Calculated properties

Formula	Symmetry	Functional	Result	measured
Al3FeCo2Ni2	I4mm, #107	EAM (force field)	Voigt–Reuss–Hill shear modulus 47.74 GPa; E_Hill 126.1 GPa; ω_max(Γ) of the simulation cell 353.1 1/cm; enthalpy of mixing ΔH_mix from the P4/mmm end members Fe2CoNi and Al2CoNi -68.21 meV per atom; Poisson's ratio from the Hill-averaged bulk and shear moduli 0.320; longitudinal wave velocity of the polycrystalline aggregate 5.448 km/s	-
TiTaSiGe	Cm	PET-OMat-S (machine-learned potential)	Voigt–Reuss–Hill shear modulus 56.95 GPa; E_Hill 150.7 GPa; Poisson's ratio from the Hill-averaged bulk and shear moduli 0.323; longitudinal wave velocity of the polycrystalline aggregate 5.068 km/s; polycrystalline shear wave velocity 2.593 km/s; elastic-constant Debye temperature T_D 342.1 K	-
TiCrV2O8	C2/m, #12	SevenNet-0 (machine-learned potential)	Voigt–Reuss–Hill shear modulus 36.47 GPa; E_Hill 95.17 GPa; ω_max(Γ) of the simulation cell 814.2 1/cm; Poisson's ratio from the Hill-averaged bulk and shear moduli 0.305; longitudinal wave velocity of the polycrystalline aggregate 5.951 km/s; polycrystalline shear wave velocity 3.155 km/s	-
ordered Mg2Si0.25Ge0.75	Pm-3m, #221	LDA	Voigt–Reuss–Hill shear modulus 48.31 GPa; E_Hill 113.8 GPa; ω_max(Γ) of the simulation cell 346.6 1/cm; enthalpy of mixing ΔH_mix from the Fm-3m end members Mg2Si and Mg2Ge -0.045 meV per atom; Poisson's ratio from the Hill-averaged bulk and shear moduli 0.177; longitudinal wave velocity of the polycrystalline aggregate 6.521 km/s	-
TiCo	P4/mmm, #123	MEAM (force field)	Voigt–Reuss–Hill shear modulus 110.5 GPa; E_Hill 274.3 GPa; Poisson's ratio from the Hill-averaged bulk and shear moduli 0.241; longitudinal wave velocity of the polycrystalline aggregate 6.747 km/s; polycrystalline shear wave velocity 3.942 km/s; elastic-constant Debye temperature T_D 561.3 K	TiCo (Pm-3m): shear modulus 54 GPa, Young's modulus 143 GPa, Debye temperature 400 K (from elastic constants, quoted from Siethoff)
YScN2	P4/mmm, #123	PET-MAD-S 1.6 (machine-learned potential)	Voigt–Reuss–Hill shear modulus 135.5 GPa; E_Hill 317.9 GPa; enthalpy of mixing ΔH_mix from the Fm-3m end members ScN and YN 103.1 meV per atom; Poisson's ratio from the Hill-averaged bulk and shear moduli 0.173; longitudinal wave velocity of the polycrystalline aggregate 8.187 km/s; polycrystalline shear wave velocity 5.148 km/s	-
AlBNAs	Cm	PET-MAD-S 1.6 (machine-learned potential)	Voigt–Reuss–Hill shear modulus 33.69 GPa; E_Hill 89.59 GPa; Poisson's ratio from the Hill-averaged bulk and shear moduli 0.330; longitudinal wave velocity of the polycrystalline aggregate 6.391 km/s; polycrystalline shear wave velocity 3.222 km/s; elastic-constant Debye temperature T_D 425.0 K	-
ScZr2CN2	P3m1, #156	PET-MAD-S 1.6 (machine-learned potential)	Voigt–Reuss–Hill shear modulus 150.1 GPa; E_Hill 360.6 GPa; elastic modulus C11 409.7 GPa; elastic modulus C12 102.3 GPa; elastic modulus C13 102.4 GPa; elastic modulus C33 378.4 GPa	-
SnSi2Ge3	Cmc21, #36	PET-OMAD-S (machine-learned potential)	Voigt–Reuss–Hill shear modulus 36.82 GPa; E_Hill 93.13 GPa; ω_max(Γ) of the simulation cell 393.0 1/cm; enthalpy of mixing ΔH_mix from the P63mc end members SiGe and SnGe 9.229 meV per atom; Poisson's ratio from the Hill-averaged bulk and shear moduli 0.265; Vickers hardness predicted by an empirical model 5.560 GPa	-
Ta3Mo2WN6	P3, #143	PET-OMat-S (machine-learned potential)	Voigt–Reuss–Hill shear modulus 131.1 GPa; E_Hill 347.0 GPa; ω_max(Γ) of the simulation cell 666.4 1/cm; enthalpy of mixing ΔH_mix from the P-6 end members TaMoN2 and TaWN2 -0.431 meV per atom	-
Zr4CN3	Pm-3m	r²SCAN	Voigt–Reuss–Hill shear modulus 166.9 GPa; E_Hill 411.5 GPa; enthalpy of mixing ΔH_mix from the Fm-3m end members ZrN and ZrC -32.69 meV per atom	-
MgCdZnO3	P3m1	PBE	Voigt–Reuss–Hill shear modulus 32.81 GPa; E_Hill 89.38 GPa; elastic modulus C11 158.9 GPa; elastic modulus C12 78.70 GPa; elastic modulus C13 73.74 GPa	-
ordered In0.25Ga0.75P0.25As0.5Sb0.25	Pmm2, #25	PBEsol	Voigt–Reuss–Hill shear modulus 36.71 GPa; E_Hill 92.38 GPa; ω_max(Γ) of the simulation cell 347.1 1/cm; enthalpy of mixing ΔH_mix from the Pmm2 end members In4PAs2Sb and Ga4PAs2Sb 0.564 meV per atom; Poisson's ratio from the Hill-averaged bulk and shear moduli 0.258; Vickers hardness predicted by an empirical model 5.544 GPa	-
ordered LiTa0.5Nb0.5O3	R-3, #148	MACE-MPA-0+D3(BJ) (machine-learned potential)	Voigt–Reuss–Hill shear modulus 96.50 GPa; E_Hill 237.5 GPa; elastic modulus C11 275.2 GPa; elastic modulus C12 61.59 GPa; elastic modulus C13 98.95 GPa; elastic modulus C33 253.2 GPa	-
Ti3MoN2	Imm2, #44	SevenNet-l3i5 (machine-learned potential)	Voigt–Reuss–Hill shear modulus 87.96 GPa; E_Hill 230.6 GPa; Poisson's ratio from the Hill-averaged bulk and shear moduli 0.311; longitudinal wave velocity of the polycrystalline aggregate 7.325 km/s; polycrystalline shear wave velocity 3.839 km/s; elastic-constant Debye temperature T_D 552.2 K	-
Li2Ga2S3O	Pc, #7	SevenNet-0 (machine-learned potential)	Voigt–Reuss–Hill shear modulus 21.32 GPa; E_Hill 54.17 GPa; ω_max(Γ) of the simulation cell 516.4 1/cm; enthalpy of mixing ΔH_mix from the Pna21 end members LiGaO2 and LiGaS2 31.44 meV per atom; Poisson's ratio from the Hill-averaged bulk and shear moduli 0.271; longitudinal wave velocity of the polycrystalline aggregate 4.698 km/s	-
Ba2Se3S	Pc	LDA	Voigt–Reuss–Hill shear modulus 12.92 GPa; E_Hill 35.02 GPa; ω_max(Γ) of the simulation cell 315.9 1/cm; enthalpy of mixing ΔH_mix from the C2/c end members BaSe2 and BaS2 11.21 meV per atom; Poisson's ratio from the Hill-averaged bulk and shear moduli 0.355; longitudinal wave velocity of the polycrystalline aggregate 3.383 km/s	-
Si5C7	P1, #1	PET-MAD-S 1.6 (machine-learned potential)	Voigt–Reuss–Hill shear modulus 148.1 GPa; E_Hill 356.4 GPa; ω_max(Γ) of the simulation cell 1037 1/cm; ΔE_mix vs. P43212 Si and P43212 C 126.4 meV per atom; Poisson's ratio from the Hill-averaged bulk and shear moduli 0.203; longitudinal wave velocity of the polycrystalline aggregate 10.91 km/s	-
InPN2O	Cm, #8	SevenNet-l3i5 (machine-learned potential)	Voigt–Reuss–Hill shear modulus 37.65 GPa; E_Hill 100.5 GPa; ω_max(Γ) of the simulation cell 1096 1/cm; Poisson's ratio from the Hill-averaged bulk and shear moduli 0.335; longitudinal wave velocity of the polycrystalline aggregate 5.746 km/s; polycrystalline shear wave velocity 2.863 km/s	-
ordered Hf0.5Zr0.5S1.5Se0.5	Pm, #6	PET-MAD-S 1.6+D3(BJ) (machine-learned potential)	Voigt–Reuss–Hill shear modulus 22.30 GPa; E_Hill 55.13 GPa	-
Cd3Br5Cl	Cm	PET-MAD-S 1.6+D3(BJ) (machine-learned potential)	Voigt–Reuss–Hill shear modulus 10.80 GPa; E_Hill 27.72 GPa; ω_max(Γ) of the simulation cell 200.9 1/cm; enthalpy of mixing ΔH_mix from the R-3m end members CdCl2 and CdBr2 1.839 meV per atom; Poisson's ratio from the Hill-averaged bulk and shear moduli 0.284	-
Pt	Fm-3m, #225	MACE-MPA-0 (machine-learned potential)	Voigt–Reuss–Hill shear modulus 49.09 GPa; E_Hill 138.2 GPa; elastic modulus C11 292.8 GPa; elastic modulus C12 228.8 GPa; elastic modulus C44 65.46 GPa	shear modulus 60.8 GPa (293 K), Young's modulus 171 GPa (298 K, commercially pure), C11 347 GPa (fcc), C12 250.7 GPa (cubic, single crystal), C44 76.5 GPa (single crystal, 300 K)
Sr6GaBiO2	P4/mmm, #123	SevenNet-l3i5 (machine-learned potential)	Voigt–Reuss–Hill shear modulus 17.76 GPa; E_Hill 44.13 GPa; elastic modulus C11 52.30 GPa; elastic modulus C12 16.53 GPa; elastic modulus C13 16.03 GPa; elastic modulus C33 55.44 GPa	-
LiAgO	I4/mmm, #139	r²SCAN	Voigt–Reuss–Hill shear modulus 25.43 GPa; E_Hill 68.37 GPa; elastic modulus C11 118.7 GPa; elastic modulus C12 82.44 GPa; elastic modulus C13 42.84 GPa; elastic modulus C33 100.3 GPa	-